Computed values

| compound | symmetry | lab value | theory | BR (300 K, PBEsol) [GPa] |
|---|---|---|---|---|
| TmCd3 | Cmcm | - | PBEsol, Reuss's bound at 300 K | 64 |
| Fe4ZnB4 | Pmmn, No. 59 | - | PBEsol, Reuss's bound at 300 K | 197.5 |
| ε-titanium(II) hydride | - | bulk modulus 146 GPa (powder, synchrotron X-ray diffraction in a diamond anvil cell to 34 GPa) | PBEsol, Reuss's bound at 300 K | 133 |
| NiAs-type NiPb | - | - | PBEsol, Reuss's bound at 300 K | 98 |
| Zr3N2 | Fddd | - | PBEsol, Reuss's bound at 300 K | 187.8 |
| NbSb2 (niobium diantimonide) | C2/m, No. 12 | - | PBEsol, Reuss's bound at 300 K | 103 |
| MnP-type NiSi | Pnma | bulk modulus 165 GPa (powder, 300 K, synchrotron X-ray diffraction in a diamond anvil cell) | PBEsol, Reuss's bound at 300 K | 174 |
| BaSi6 | Cmcm, No. 63 | - | PBEsol, Reuss's bound at 300 K | 75 |
| SmHfN2 | R-3m, No. 166 | - | PBEsol, Reuss's bound at 300 K | 211 |
| Li3NdBi2 | P-3m1, No. 164 | - | PBEsol, Reuss's bound at 300 K | 38 |
| ZrCuSiP | P4/nmm | - | PBEsol, Reuss's bound at 300 K | 146 |
| Heusler Ni2ZrIn | Fm-3m, No. 225 | - | PBEsol, Reuss's bound at 300 K | 149.9 |
| NaTlBi2 | P4/mmm, No. 123 | - | PBEsol, Reuss's bound at 300 K | 34 |
| Y3Ru | Pnma | - | PBEsol, Reuss's bound at 300 K | 62.2 |
| CaTl3 | Pm-3m | - | PBEsol, Reuss's bound at 300 K | 34 |
| IrSn4 | P3121, No. 152 | - | PBEsol, Reuss's bound at 300 K | 87.2 |